compound & symmetry & case & lab value & theory & atomic volume [Å^3/atom] \\
\hline
tetragonal Gd2CuO4 & I4/mmm & -1.5% uniaxial deformation along [110] & unstrained Gd2CuO4 (I4/mmm): volume = 12.75 Å³/atom (diffraction) & GGA-PBEsol & 12 \\
cubic Cs2NaBiF6 & Fm-3m & - & volume = 19.40 Å³/atom (diffraction) & DFT-LDA & 18 \\
trigonal Cd2SSe & P3m1 & +1.5% uniaxial deformation along [0001] & - & DFT-LDA & 26 \\
rhombohedral LiSbS2 & R-3m & - & - & PET-OMat-S+D3(BJ) (machine-learned potential) & 19 \\
TiO2-II & Pbcn & - & TiO2 (P42/mnm): volume = 10.41 Å³/atom (diffraction) & SevenNet-l3i5 (machine-learned potential) & 11 \\
orthorhombic MnFeF4 & Cmmm & - & - & GGA-PBEsol & 12 \\
rhombohedral Y2Sc3Al2N7 & R3m & under biaxial strain of +1% in the (0001) plane & - & GGA-PBEsol & 11 \\
tetragonal GaAlP2 & P-4m2 & under biaxial strain of -1% in the (001) plane & - & GGA-PBE & 21 \\